| crystal | space group | case | functional | remark | result | observed |
|---|---|---|---|---|---|---|
| fluorite-type tin dioxide | - | - | PBE | - | density of states within about 0.2 eV of the Fermi level 0.010 states/eV per atom; energy relative to the rutile structure 258.5 meV/atom | - |
| α-Ti | P63/mmc | - | PBEsol | - | density of states within about 0.2 eV of the Fermi level 1.059 states/eV per atom; mean Fermi velocity 2.601 10⁵ m/s; Drude plasma energy (mean over directions) 3.947 eV; Drude plasma energy (in the basal plane) 3.917 eV; Drude plasma energy (along c) 4.006 eV; resistivity times mean free path, ρλ (mean over directions) 11.35 10⁻¹⁶ Ω m² | plasma energy 2.52 eV (Drude fit by eye to infrared optical constants) |
| palladium | #225 | - | r2SCAN | - | density of states within about 0.2 eV of the Fermi level 2.043 states/eV per atom; mean Fermi velocity 2.926 10⁵ m/s; shear modulus (Hill average) 39.44 GPa; Young's modulus (Hill average) 110.5 GPa; elastic constant C11 212.3 GPa; elastic constant C12 171.7 GPa | shear modulus 44 GPa (ultrasonic pulse-echo overlap), Young's modulus 123 GPa (polycrystal, 293 K), C11 227.1 GPa (fcc, 298 K), C12 177.1 GPa (single crystal, 293 K, ultrasonic) |
| CuNb | #194 | - | LDA | doubtful | density of states within about 0.2 eV of the Fermi level 0.666 states/eV per atom; mean Fermi velocity 2.561 10⁵ m/s | - |
| hafnium monoboride | #225 | keeping the HfC lattice | PBE | - | density of states within about 0.2 eV of the Fermi level 0.492 states/eV per atom; mean Fermi velocity 7.279 10⁵ m/s | - |
| GaAuLi<sub>2</sub> | #216 | - | LAK | - | density of states within about 0.2 eV of the Fermi level 0.288 states/eV per atom; mean Fermi velocity 10.80 10⁵ m/s | - |
| rock-salt ScAs | Fm-3m | at 8 GPa | PBEsol | - | density of states within about 0.2 eV of the Fermi level 0.137 states/eV per atom; Drude plasma energy (mean over directions) 3.450 eV; resistivity times mean free path, ρλ (mean over directions) 32.50 10⁻¹⁶ Ω m² | - |
| AlAgNi | #107 | - | PW91 | - | density of states within about 0.2 eV of the Fermi level 0.396 states/eV per atom; mean Fermi velocity 7.214 10⁵ m/s | - |
| AgY | #221 | - | LDA | - | density of states within about 0.2 eV of the Fermi level 0.662 states/eV per atom; mean Fermi velocity 5.415 10⁵ m/s | - |
| TiZrVN<sub>3</sub> | #107 | keeping the HfZrTiN<sub>3</sub> lattice | RPBE | - | density of states within about 0.2 eV of the Fermi level 0.619 states/eV per atom; spin polarisation near the Fermi level 34.96 %; largest spin moment on one atom 1.516 μB | - |
| TaSiC<sub>2</sub> | #160 | - | r2SCAN | - | density of states within about 0.2 eV of the Fermi level 0.358 states/eV per atom; mean Fermi velocity 3.821 10⁵ m/s | - |
| WNbAlC | P-6m2 | - | PBEsol | - | density of states within about 0.2 eV of the Fermi level 0.386 states/eV per atom; shear modulus (Hill average) 130.5 GPa; Young's modulus (Hill average) 323.2 GPa; elastic constant C11 361.3 GPa; elastic constant C12 89.78 GPa; elastic constant C13 153.6 GPa | - |